O$_2$SeTe (P4/mmm, No. 123); PET-OMat-S (machine-learned potential) (remark: without LO-TO splitting); highest Γ-point phonon frequency: 511 cm-1
MgCuZn<sub>4</sub>O<sub>6</sub> (#156), (0001) plane strained biaxially by +1.5%; PBE; volume: 12.4 Å3/atom
BiNaO$_6$Ti$_2$ (P4mm, No. 99), ε$_{biax}$ = +1.5% in the (001) plane; GW (G₀W₀@PBE); calculated E$_{gap}$: 3.82 eV; vs observed: unstrained Bi0.5Na0.5TiO3 (rhombohedral perovskite, R3c): band gap 3.3 eV
1T-HfSe2 (P-3m1), +1.6% uniaxial strain along [11-20], other dimensions held; PET-MAD-S 1.6+D3(BJ) (machine-learned potential); E$_{strain}$: 2.251 meV per atom; uniaxial stress σ (positive in tension): 1.768 GPa
LiTi2S4 (Fd-3m); MACE-MPA-0 (machine-learned potential); ΔE$_f$: -1.37 eV atom⁻¹
HfS$_2$Se$_2$Ti, atomically thin sheet, uniaxial Δa/a$_0$ = +1.5%, with a the shortest lattice vector; r2SCAN; cell parameter a: 3.664 angstrom; lattice parameter b: 6.218 angstrom; average nearest-neighbor distance: 2.507 angstrom; height difference Δz between the highest and lowest atoms: 2.962 angstrom; shortest S–X distance (X in the first shell): 2.457 angstrom; longest S–X distance (X = first-shell neighbor): 2.514 angstrom
CaO$_6$SrTi$_2$ (P4/mmm, No. 123); LAK; calculated direct gap E$_g$,dir: 2.679 eV
GeIr$_6$SiTa (P-6, No. 174); r2SCAN (remark: doubtful: it includes the strain energy of another functional's geometry); ΔE$_f$: -0.23 eV atom⁻¹
WSeTe (P3m1), -2.4% biaxial strain in the (0001) plane; PBE+rVV10L; E$_{strain}$: 16.72 meV per atom; mean in-plane normal stress in the tension-positive convention: -4.964 GPa
InN$_6$Sc$_5$ (C2/m, No. 12), ε$_{biax}$ = +2% in the (001) plane; PBEsol; volume: 11.7 Å3/atom
Na3TaSb2O9 (P-3m1); PBE; volume: 12.8 Å3/atom
SSnTe (P3m1, No. 156); vdW-DF-cx; volume: 26.3 Å3/atom
B3 AlSb, -1.6% uniaxial strain parallel to [110]; GW (G₀W₀@PBEsol); calculated direct gap E$_g$,dir: 1.989 eV; vs observed: unstrained AlSb (F-43m): smallest direct gap 2.15 eV
MgCdTe2 (P3m1), -1.5% biaxial strain in the (0001) plane; r2SCAN; m$_e$*: 0.15 m_e
CoMo$_2$ (Fm-3m, No. 225); PBE (remark: not the ground state); cell parameter a: 5.735 angstrom; ρ: 8.832 g/cm3; average nearest-neighbor distance: 2.483 angstrom
ordered Mg$_{0.75}$Zn$_{0.25}$O (Cm, No. 8); LDA; calculated direct gap E$_g$,dir: 2.393 eV
Co$_3$Fe$_2$Ni$_3$ (P-4m2, No. 115); PBEsol; mean density of states in a window of roughly ±0.2 eV centred on E$_F$: 0.757 states/eV per atom; degree of spin polarisation around E$_F$: -54.55 %; maximum local spin moment: 2.681 μ_B
ordered Mg$_{0.4}$Zn$_{0.6}$O (Imm2, No. 44), ε$_{biax}$ = -1.5% in the (010) plane; SevenNet-0 (machine-learned potential); volume: 12.2 Å3/atom
AlB$_5$N$_6$ (P-62m, No. 189), -4.5% uniaxial strain parallel to [1-100]; PBE+D3(BJ); harmonic mean of the directional hole effective masses: 1.155 m_e; E$_{strain}$: 42.96 meV per atom; uniaxial stress σ (positive in tension): -32.75 GPa
N$_7$Sc$_5$Y$_2$ (R-3m, No. 166); LDA; volume: 11.7 Å3/atom
Al$_2$NP (P3m1, No. 156), ε$_{biax}$ = -1% in the (0001) plane; SevenNet-l3i5 (machine-learned potential); E$_{strain}$: 1.945 meV per atom; mean in-plane normal stress in the tension-positive convention: -2.159 GPa
AgCoCuSn (F-43m, No. 216); PBEsol; mean density of states in a window of roughly ±0.2 eV centred on E$_F$: 0.684 states/eV per atom; ⟨v$_F$⟩: 4.583 10⁵ m/s; degree of spin polarisation around E$_F$: -31.70 %; maximum local spin moment: 0.635 μ_B
Ge$_2$HfO$_8$Ti (I-42m, No. 121), in the unit cell of HfTiZr$_2$O$_8$; PBEsol; average nearest-neighbor distance: 1.932 angstrom; mean Ge-site bond distance (CN = 4): 1.963 angstrom
BrClCu, atomically thin sheet; r2SCAN; lowest zone-center optical phonon frequency (negative if imaginary): 54.55 cm-1
ordered Sn$_{0.375}$Si$_{0.125}$Ge$_{0.5}$ (P-43m, No. 215), ε$_{biax}$ = +1.2% in the (001) plane; PBEsol; volume: 26.9 Å3/atom
LaO$_3$Y (P-3m1, No. 164), ε$_{biax}$ = -1.5% in the (0001) plane; PBEsol; volume: 14.4 Å3/atom
Mg2CuGeO4 (Cm), -0.75% uniaxial strain along [001]; rev-vdW-DF2; longest Mg–X distance (X = first-shell neighbor): 2.160 angstrom; mean strain normal to the load axis: 0.163 %
TiSiC2 (P3m1); MACE-MPA-0 (machine-learned potential) (remark: without LO-TO splitting); highest Γ-point phonon frequency: 702 cm-1
Ba$_3$Te$_7$Zr$_2$ (I4/mmm, No. 139); PBE (remark: doubtful: it includes the strain energy of another functional's geometry); ΔE$_f$: -1.21 eV atom⁻¹
MoSTe$_3$W (P3m1, No. 156), ε$_{biax}$ = -1% in the (0001) plane; rev-vdW-DF2; volume: 22.9 Å3/atom
Sc4YN5 (R-3m); MACE-MPA-0 (machine-learned potential); lowest zone-center optical phonon frequency (negative if imaginary): 112.8 cm-1
ferroelectric LiO$_3$Ta (R3c, No. 161), ε$_{biax}$ = +2.4% in the (11-20) plane; PBEsol; ε$_⊥$ (normal to the (11-20) plane): -1.385 %